Simulation summary

When marcasite-type RuAs2 in Pnnm (+3% strain applied along the [001] axis) is calculated with PBEsol+DMFT, the largest lasting magnetic moment of any d shell in the paramagnetic regime is 0.048 μB and the largest instantaneous d-electron local moment is 1.428 μB.
We ran PBEsol on ordered InAs0.5Sb0.5 in P-4m2 (remark: doubtful) and found that its volumetric mass density is 5.639 g/cm^3.
Experimentally, CuGeO3 (Pmma) has a highest zone-centre phonon of 879 cm⁻¹ (Raman scattering). When orthorhombic CuGeO3 is calculated with CHGNet 0.3.0+D3(BJ) (machine-learned potential) (remark: not the ground state; without LO-TO splitting), the maximum zone-center phonon frequency (no LO-TO splitting) is 671 1/cm.
We ran HSE06 on SrGaH5 in P21 (lattice parameters set to BaGaH5 values) and found that its computed lowest direct band-gap energy E_dir is 4.402 eV.